First-principles data

21H-SiC, -1% equibiaxial strain in (0001) by HSE06 => volume 10.1 Å³/atom [lab value: unstrained SiC (24-layer polytype, R3m): volume = 10.37 Å³/atom (diffraction)]
V2Al in #63 by r2SCAN => mean density of states in a window of roughly ±0.2 eV centred on EF 0.813 states/eV per atom
Y5O in #166 by LDA (remark: doubtful: it includes the strain energy of another functional's geometry) => enthalpy of formation -1.03 eV atom⁻¹
LuTaS4 in #13 by rSCAN (remark: doubtful: it includes the strain energy of another functional's geometry) => enthalpy of formation -1.52 eV atom⁻¹